Simulation summary

Experiment gives ZrB2 (P6/mmm) a volume of 10.18 Å³/atom (diffraction). We ran vdW-DF-cx on AlB2-type ZrB2 (space group P6/mmm) and found that its mean atomic volume is 10.2 Å³/atom.
We ran LDA on ordered ZnS0.5Se0.25Te0.25 (space group Pm) and found that its mean atomic volume is 21.5 Å³/atom.
We ran r²SCAN on ordered Si0.5Sn0.5 (space group P3m1) (+1.2% biaxial strain in the (10-10) plane) and found that its mean atomic volume is 27.6 Å³/atom.
When BaAs3 (space group C2/m) is calculated with GGA-PBEsol, the mean atomic volume is 26.6 Å³/atom.